First-principles data

compound & symmetry & case & theory & result & lab value \\
\hline
ordered MoSSe₀.₅Te₀.₅ & P3m1, trigonal & (0001) plane strained biaxially by -2% & rev-vdW-DF2 & lattice parameter along the a axis 3.228 Å; unit-cell parameter c 13.12 Å; D_calc 6.485 g/cc; nearest-neighbor distance averaged over all atoms 2.481 Å; shortest Se–X distance (X in the first shell) 2.530 Å; longest Se–neighbour distance in the first coordination sphere 2.530 Å & - \\
Nb₂CAs MAX phase & P6₃/mmc, hexagonal & (0001) plane strained biaxially by -1.5% & r2SCAN & lattice parameter along the a axis 3.294 Å; unit-cell parameter c 12.03 Å; D_calc 8.012 g/cc; nearest-neighbor distance averaged over all atoms 2.329 Å; shortest As–X distance (X in the first shell) 2.667 Å; longest As–neighbour distance in the first coordination sphere 2.667 Å & unstrained Nb2CAs (P63/mmc): a = 3.324 Å (powder, X-ray diffraction), density = 8.025 g/cm³ (theoretical density from lattice parameters) \\
zinc-blende mercury telluride & - & - & PBEsol & lattice parameter along the a axis 6.510 Å; D_calc 7.900 g/cc; nearest-neighbor distance averaged over all atoms 2.819 Å; shortest Te–X distance (X in the first shell) 2.819 Å; longest Te–neighbour distance in the first coordination sphere 2.819 Å & a = 6.429 Å (sphalerite, 298 K), density = 8120 kg/m³ (cubic) \\
Sm2TiAlO6 & P4/mmm & at 1.5 GPa & PBE & lattice parameter along the a axis 3.851 Å; unit-cell parameter c 7.649 Å; D_calc 6.903 g/cc; nearest-neighbor distance averaged over all atoms 2.053 Å; shortest O–X distance (X in the first shell) 1.881 Å; longest O–neighbour distance in the first coordination sphere 1.944 Å & - \\
SnC₃Si & R3m, rhombohedral & P = 8 GPa & LDA & lattice parameter along the a axis 3.144 Å; unit-cell parameter c 38.77 Å; D_calc 5.488 g/cc; nearest-neighbor distance averaged over all atoms 1.830 Å; shortest Si–X distance (X in the first shell) 1.808 Å; longest Si–neighbour distance in the first coordination sphere 1.922 Å & - \\
CrN & I4/mmm & at 10 GPa & PBEsol & lattice parameter along the a axis 2.851 Å; unit-cell parameter c 4.014 Å; D_calc 6.721 g/cc; nearest-neighbor distance averaged over all atoms 2.007 Å; shortest N–X distance (X in the first shell) 2.007 Å; longest N–neighbour distance in the first coordination sphere 2.016 Å & CrN (cubic, Fm-3m) at ambient pressure: density = 6.14 g/cm³ (theoretical density) \\
ThCr₂Si₂ & I4/mmm, tetragonal & (001) plane strained biaxially by +2% & PBEsol & lattice parameter along the a axis 4.107 Å; unit-cell parameter c 10.16 Å; D_calc 7.598 g/cc; nearest-neighbor distance averaged over all atoms 2.582 Å; shortest Th–X distance (X in the first shell) 3.152 Å; longest Th–neighbour distance in the first coordination sphere 3.267 Å & unstrained ThCr2Si2 (ThCr2Si2 type, I4/mmm): a = 4.043, c = 10.577 Å (X-ray diffraction), density = 7.53 g/cm³ (X-ray density, X-ray diffraction) \\
MgZnO2 & Cm & -3% biaxial strain in the (001) plane & PBEsol & lattice parameter along the a axis 16.36 Å; cell length b 3.170 Å; unit-cell parameter c 5.322 Å; D_calc 4.392 g/cc; nearest-neighbor distance averaged over all atoms 1.949 Å; shortest O–X distance (X in the first shell) 1.938 Å & - \\